First-principles data

Q: What does DFT (PBE) give for Ge2ZrHfO6 (#38)?
A: The V/N is 14.3 Å^3/atom.

Q: What does MACE-MPA-0 (machine-learned potential) give for ordered Mg0.2Cd0.8O (#166)?
A: The V/N is 12.8 Å^3/atom.

Task: estimate the r2SCAN+rVV10 result for B2 PdCu (#221).
Answer: V/N 13.1 Å^3/atom
In the lab, it shows a volume of 13.34 Å³/atom (diffraction).

Q: What does DFT (PBEsol) give for W2MoSi6 (C2/m) (+1% biaxial strain in the (010) plane, other dimensions held)?
A: The lowest zone-centre optic mode frequency (negative when imaginary) is 125.1 cm^-1.

Q: What does PBE+D3(BJ) give for a two-dimensional structure of ordered HfS0.5Se1.5 (on the lattice of Pt2SSe3)?
A: The ionisation energy is 5.53 eV.

Task: estimate the LDA (VWN) result for Mn2PI (#156).
Answer: electronic density of states at the Fermi level N(EF) 0.558 states/eV per atom, average electron speed at the Fermi level 1.700 10⁵ m/s and maximum spin magnetic moment on a single atom 3.440 Bohr magnetons

Q: What does DFT (PBE) give for Sc3InAl2N6 (#8) (remark: doubtful: it includes the strain energy of another functional's geometry)?
A: The heat of formation is -1.20 eV per atom.

Task: estimate the PET-OMAD-S (machine-learned potential) result for Hf3As2S3 (#189).
Answer: second-order elastic constant C11 229.8 GPa, second-order elastic constant C12 99.72 GPa, second-order elastic constant C13 33.05 GPa, second-order elastic constant C33 141.1 GPa and second-order elastic constant C44 -2.32 GPa

Q: What does EAM (force field) give for L10 NiFe (#123) (+1% biaxial strain in the (001) plane, other dimensions held)?
A: The lowest zone-centre optic mode frequency (negative when imaginary) is 193.3 cm^-1.

Q: What does DFT (PBEsol) give for Ge2ZrTiO6 (P4/mmm)?
A: The V/N is 12.6 Å^3/atom.

Task: estimate the HSE03 result for CrNiSe2 (#164) (at 2.5 GPa).
Answer: magnetic moment per atom 0.50 μ_B/atom

Task: estimate the DFT (PBEsol) result for MnZn3 (#221) (remark: not the ground state).
Answer: electronic DOS in a window of about ±0.2 eV centered on the Fermi energy 0.553 states/eV per atom, average electron speed at the Fermi level 4.769 10⁵ m/s, DOS spin polarization near EF -15.91 %, maximum spin magnetic moment on a single atom 2.629 Bohr magnetons, isotropic Poisson ratio (VRH) 0.257 and longitudinal sound velocity vl (polycrystalline) 4.782 km s⁻¹
When MnZn3 (α) is measured, the ordered moment is 2.5 μB (for Mn, neutron diffraction).